First-principles data

Compound & Symmetry & Case & experiment & Theory & Remark & Result \\
\hline
monoclinic Cs2Hg2Br2I3Cl & Pm & - & - & r²SCAN & - & volume 45 Å³/atom \\
tetragonal ordered Ba0.75Ca0.25Te & P4/mmm & - & - & TASK & - & reciprocal of the direction-averaged inverse hole effective mass 0.481 m₀ \\
trigonal ZrNbC & P-3m1 & 2.5 GPa & - & r2SCAN-L & - & electronic density of states near the Fermi level (within about 0.4 eV) 0.703 states/eV per atom \\
HfPd4Sn3 & R-3m & - & - & PET-OMAD-S (machine-learned potential) & - & Hill-averaged shear modulus GH 20.31 GPa; E_VRH 57.14 GPa; elastic stiffness coefficient c11 173.7 GPa; elastic stiffness coefficient c12 104.5 GPa; elastic stiffness coefficient c13 83.20 GPa; elastic stiffness coefficient c33 97.87 GPa \\
AlB2-type magnesium diboride & - & - & shear modulus = 115.3 GPa (ceramic, resonant ultrasound spectroscopy), Young's modulus = 273.5 GPa (ceramic, resonant ultrasound spectroscopy) & MACE-MPA-0 (machine-learned potential) & - & Hill-averaged shear modulus GH 113.1 GPa; E_VRH 274.7 GPa; elastic stiffness coefficient c11 396.0 GPa; elastic stiffness coefficient c12 90.71 GPa; elastic stiffness coefficient c13 39.49 GPa; elastic stiffness coefficient c33 326.9 GPa \\
YSc4N5 & R-3m & +2% uniaxial strain along [1-100], other dimensions held & - & r²SCAN & - & energy relative to the unstrained structure 5.488 meV/atom; stress along the uniaxial loading direction (positive for tension) 7.648 GPa \\
cubic WIrCu4 & F-43m & - & - & PET-OMAD-S (machine-learned potential) & without LO-TO splitting & maximum zone-center phonon frequency (no LO-TO splitting) 425 1/cm \\
tetragonal FePtPdNi & I-4m2 & - & - & LDA & - & electronic density of states near the Fermi level (within about 0.2 eV) 1.007 states/eV per atom; Fermi-surface average of vF 2.765 10⁵ m/s; spin polarisation in the vicinity of the Fermi level -45.09 %; highest spin magnetic moment among all atomic sites 3.015 μ_B \\
cubic sodium niobate & - & 8 GPa & - & PET-OMat-S+D3(BJ) (machine-learned potential) & without LO-TO splitting & maximum zone-center phonon frequency (no LO-TO splitting) 590 1/cm \\
tetragonal SnGe2SiSe8 & P-4 & (100) plane strained biaxially by -1% & - & HSE12 & - & calculated electronic band gap 3.0 eV \\
tetragonal Ba2CaSe2F2 & P-4m2 & - & - & r²SCAN & - & bulk modulus B 45 GPa \\
cubic MnPtNiIn & F-43m & 4 GPa & - & WC & - & net magnetic moment μ 1.0 μB/atom \\
orthorhombic PdFe5B2 & Immm & FM state & - & r²SCAN & - & net magnetic moment μ 1.5 μB/atom \\
tetragonal RuNiAl2 & P4/mmm & - & - & HSE06 & without LO-TO splitting & maximum zone-center phonon frequency (no LO-TO splitting) 411 1/cm \\
rhombohedral NiAl (nickel monoaluminide) & R-3m & - & NiAl (Pm-3m): volume = 11.96 Å³/atom (diffraction) & PBEsol & - & volume 12 Å³/atom \\
Mg5TeSe4 & Immm & -1% biaxial strain in the (100) plane & - & mTASK & - & calculated minimum direct band gap 3.268 eV \\
hexagonal CsPbSiO3F & P-6m2 & - & - & RPA@r2SCAN & - & formation energy -2.2 eV per atom \\
hexagonal YbPd3B2 & P6/mmm & - & - & r²SCAN & doubtful: two programs disagree under PBEsol & formation energy -0.5 eV per atom \\
CdSnZn2Te4 & I-4 & - & - & PET-MAD-S 1.6 (machine-learned potential) & without LO-TO splitting & maximum zone-center phonon frequency (no LO-TO splitting) 172 1/cm \\
cubic VCrMnGe & F-43m & - & - & SOGGA & doubtful & net magnetic moment μ 0.5 μB/atom \\
cubic Cr2Os & Fd-3m & - & - & PBEsol+SOC & - & electronic density of states near the Fermi level (within about 0.2 eV) 0.814 states/eV per atom \\
tetragonal Be12V & I4/mmm & - & - & LDA & - & net magnetic moment μ 0.0 μB/atom \\
monoclinic Mg2Cd2HgTe5 & Cm & (001) plane strained biaxially by -2% & - & PBEsol & - & volume 33 Å³/atom \\
CsClF6 & R-3m & - & - & SCAN0 & - & calculated electronic band gap 5.5 eV \\